First-principles data

* L10 AuCu in P4/mmm, -0.8% uniaxial strain along [110]: TPSS (remark: doubtful) Fermi velocity averaged over the Fermi surface 9.403 10⁵ m/s
* Mn3NbZn8 in P3m1, at 10 GPa: r²SCAN total magnetic moment per atom 0.68 Bohr magnetons per atom
* Zr2InB in R-3m: MACE-MPA-0 (machine-learned potential) (remark: without LO-TO splitting) highest optical phonon frequency at Γ 409 cm^-1
* UWB4 in Cmmm, +3% biaxial strain in the (001) plane: GGA-PBEsol (remark: doubtful) maximum local spin moment 0.222 Bohr magnetons
* Rb2ReF6 in P-3m1: GGA-PBEsol density ρ 5.281 g/cm³, mean distance to the closest neighbouring atom 2.177 Å, cell parameter a 6.002 Å, c-axis lattice parameter 4.749 Å, ⟨dNN⟩ (Rb site, 12-fold coordination) 3.004 Å [observed: a = 5.993 Å (single crystal, 100 K, single-crystal X-ray diffraction)]
* CrTe5 in Cmcm: rVV10 mean atomic volume 31.9 Å^3/atom
* PdGeS in Pca21, +1.5% biaxial strain in the (010) plane: mBJ median ħω of optical transitions 2.292 eV
* Nb6W5Ni in Immm: r²SCAN Debye characteristic temperature from elastic data 345.1 K